Computed values

formula  space group  method  result  experiment
Sr2PdTeO6  C2/m  DFT-HSE06  theoretical smallest direct gap 3.22 eV; bandgap calculated with spin–orbit coupling (SOC) 3.23 eV; theoretical SOC-corrected minimum direct gap 3.23 eV  -
Dion–Jacobson layered perovskite Nb3Ca2KO10  P2_1/m, no. 11  DFT-HSE06  theoretical smallest direct gap 3.45 eV; bandgap calculated with spin–orbit coupling (SOC) 3.45 eV  optical gap 3.5 eV (at an unstated temperature)
SrGa2B2O7  Cmcm  DFT-HSE06  theoretical smallest direct gap 6.11 eV; bandgap calculated with spin–orbit coupling (SOC) 6.02 eV  -
C5H5NO2  P2_12_12_1, no. 19  DFT-HSE06  theoretical smallest direct gap 4.73 eV; bandgap calculated with spin–orbit coupling (SOC) 4.72 eV  -